Hf2NbSe2Te4 [P3m1] was studied in HSE06+D3(BJ), where its mean atomic volume equals 25.0 Å³/atom. CsCl-type RhGa was studied in DFT-HSE06, where its mean atomic volume equals 13.5 Å³/atom. Experimentally, it has a volume of 13.55 Å³/atom (diffraction).